{"formula": "GeBi₂Te₄", "case": "two-dimensional structure, isotropic in-plane strain of +2%", "xc": "DFT (PBEsol)", "lowest optical-branch frequency at the BZ center (negative for an imaginary mode) [1/cm]": 28.34}
{"formula": "BaSrZr2O6", "sg": "Pmm2", "xc": "DFT (PBEsol)", "lowest optical-branch frequency at the BZ center (negative for an imaginary mode) [1/cm]": 45.44, "⟨ε∞⟩": 4.776, "directionally averaged long-wavelength refractive index": 2.185}
{"formula": "InGaP2", "sg": "P3m1", "xc": "PET-MAD-S 1.6 (machine-learned potential)", "lowest optical-branch frequency at the BZ center (negative for an imaginary mode) [1/cm]": 66.93}
{"formula": "3C-SiC", "case": "+3% isotropic strain within the (001) plane", "xc": "DFT (PBEsol)", "lowest optical-branch frequency at the BZ center (negative for an imaginary mode) [1/cm]": 749.4}
{"formula": "CsNaNiF₄", "sg": "I4mm", "xc": "SevenNet-0 (machine-learned potential)", "lowest optical-branch frequency at the BZ center (negative for an imaginary mode) [1/cm]": 32.64}
{"formula": "TeSO6", "sg": "R-3", "case": "at 1.5 GPa", "xc": "DFT (PBEsol)", "lowest optical-branch frequency at the BZ center (negative for an imaginary mode) [1/cm]": 246.4, "⟨ε∞⟩": 6.233, "directionally averaged long-wavelength refractive index": 2.497}
{"formula": "CsRbCl₂", "sg": "P4/mmm", "xc": "PET-MAD-S 1.6 (machine-learned potential)", "lowest optical-branch frequency at the BZ center (negative for an imaginary mode) [1/cm]": 46.32}
{"formula": "1T-PtSe₂", "case": "-3% isotropic strain within the (0001) plane", "xc": "optB88-vdW", "remark": "doubtful: it relaxed to a cell whose proportions differ from the given one's by over 8%", "lowest optical-branch frequency at the BZ center (negative for an imaginary mode) [1/cm]": 168.7}
{"formula": "Ga₈SeS₇", "sg": "P3m1", "xc": "PET-OMAD-S+D3(BJ) (machine-learned potential)", "lowest optical-branch frequency at the BZ center (negative for an imaginary mode) [1/cm]": 17.55}
{"formula": "niccolite (NiAs)", "case": "P = 2.5 GPa", "xc": "PET-MAD-S 1.6 (machine-learned potential)", "lowest optical-branch frequency at the BZ center (negative for an imaginary mode) [1/cm]": 121.1}
{"formula": "MoNi", "sg": "P6̄m2", "xc": "PET-OMat-S (machine-learned potential)", "lowest optical-branch frequency at the BZ center (negative for an imaginary mode) [1/cm]": 155.3}
{"formula": "TiSi", "sg": "Cmmm", "xc": "DFT (PBEsol)", "lowest optical-branch frequency at the BZ center (negative for an imaginary mode) [1/cm]": 141.3}
{"formula": "Al₂O₃", "sg": "R3m", "case": "+1.5% isotropic strain within the (0001) plane", "xc": "rigid-ion Morse (force field)", "lowest optical-branch frequency at the BZ center (negative for an imaginary mode) [1/cm]": 206.3}
{"formula": "Mg₄SnSiO₈", "sg": "F4̄3m", "xc": "optB88-vdW", "lowest optical-branch frequency at the BZ center (negative for an imaginary mode) [1/cm]": 160.9}
{"formula": "GeTiO₃", "sg": "Amm2", "xc": "DFT (PBE)", "lowest optical-branch frequency at the BZ center (negative for an imaginary mode) [1/cm]": -167.2}
{"formula": "CdZnO₂", "sg": "P4̄m2", "case": "uniaxial strain ε = -0.75% along [100]", "xc": "PET-MAD-S 1.6 (machine-learned potential)", "lowest optical-branch frequency at the BZ center (negative for an imaginary mode) [1/cm]": 99.54}
{"formula": "antifluorite Li₂O", "case": "+1.2% isotropic strain within the (001) plane", "experiment": "unstrained Li2O (Fm-3m): electronic permittivity = 2.68 (infrared reflectivity), refractive index = 1.64 (at 590 nm)", "xc": "DFT (PBEsol)", "lowest optical-branch frequency at the BZ center (negative for an imaginary mode) [1/cm]": 427.3, "⟨ε∞⟩": 2.938, "directionally averaged long-wavelength refractive index": 1.714, "birefringence Δn (ne − no)": 0.000}
{"formula": "In₃Ga₂AlAs₆", "sg": "P4̄m2", "xc": "PET-OMAD-S+D3(BJ) (machine-learned potential)", "lowest optical-branch frequency at the BZ center (negative for an imaginary mode) [1/cm]": 39.17}
{"formula": "Au₂GePSb", "sg": "Amm2", "xc": "SevenNet-0 (machine-learned potential)", "remark": "doubtful: it relaxed to a cell whose proportions differ from the given one's by over 8%", "lowest optical-branch frequency at the BZ center (negative for an imaginary mode) [1/cm]": -28.28}
{"formula": "CsI", "sg": "Fm3̄m", "case": "+3% isotropic strain within the (001) plane", "xc": "LAK", "lowest optical-branch frequency at the BZ center (negative for an imaginary mode) [1/cm]": 55.49}
{"formula": "KLaHf₂O₆", "sg": "P4/mmm", "xc": "r2SCAN+D3(BJ)-ATM", "lowest optical-branch frequency at the BZ center (negative for an imaginary mode) [1/cm]": -49.37}
{"formula": "GaAl₂N₃", "sg": "P3m1", "case": "under +1.5% shear between [112̄0] and [11̄00]", "experiment": "GaAl2N3 (alloy, P63mc): refractive index = 2.174 (film, in the basal plane, prism coupling at 632.8 nm)", "xc": "DFT (PBEsol)", "lowest optical-branch frequency at the BZ center (negative for an imaginary mode) [1/cm]": 143.9, "⟨ε∞⟩": 4.986, "directionally averaged long-wavelength refractive index": 2.233}
{"formula": "TiNb₂TaC₄", "sg": "P2/m", "xc": "MACE-MPA-0 (machine-learned potential)", "lowest optical-branch frequency at the BZ center (negative for an imaginary mode) [1/cm]": 117.6}
{"formula": "Al₃BiAsSb", "sg": "P3m1", "xc": "DFT (PBEsol)", "lowest optical-branch frequency at the BZ center (negative for an imaginary mode) [1/cm]": 35.68}
{"formula": "ScLu₂AlO₆", "sg": "P6̄m2", "xc": "MACE-MPA-0+D3(BJ) (machine-learned potential)", "lowest optical-branch frequency at the BZ center (negative for an imaginary mode) [1/cm]": 73.63}
{"formula": "MoNbN2", "sg": "P-6m2", "xc": "DFT (PBE)", "lowest optical-branch frequency at the BZ center (negative for an imaginary mode) [1/cm]": 150.7}
{"formula": "alpha-Ga2O3", "sg": "R-3c", "experiment": "electronic permittivity = 3.69 (α, corundum); Ga2O3 (R-3c): refractive index = 2.01 (film, 269 nm, at 633 nm, spectroscopic ellipsometry)", "xc": "DFT (PBEsol)", "lowest optical-branch frequency at the BZ center (negative for an imaginary mode) [1/cm]": 150.6, "⟨ε∞⟩": 4.373, "directionally averaged long-wavelength refractive index": 2.091, "birefringence Δn (ne − no)": -0.030}
{"formula": "ZrHf₃O₈", "sg": "P2/m", "xc": "DFT (r2SCAN)", "lowest optical-branch frequency at the BZ center (negative for an imaginary mode) [1/cm]": 79.99}
{"formula": "wurtzite AlAs", "sg": "P63mc", "case": "-3% biaxial strain in the (10-10) plane, other dimensions held", "xc": "AM05", "lowest optical-branch frequency at the BZ center (negative for an imaginary mode) [1/cm]": 58.83}
{"formula": "HfN", "sg": "P6₃/mmc", "xc": "PET-OMat-S (machine-learned potential)", "lowest optical-branch frequency at the BZ center (negative for an imaginary mode) [1/cm]": 120.7}
{"formula": "TiS2", "case": "sheet, on the lattice of TiSe2", "xc": "PET-MAD-S 1.6 (machine-learned potential)", "lowest optical-branch frequency at the BZ center (negative for an imaginary mode) [1/cm]": 62.24}
{"formula": "In₃Ga₄P₇", "sg": "R3m", "xc": "PET-OMat-S (machine-learned potential)", "lowest optical-branch frequency at the BZ center (negative for an imaginary mode) [1/cm]": 34.77}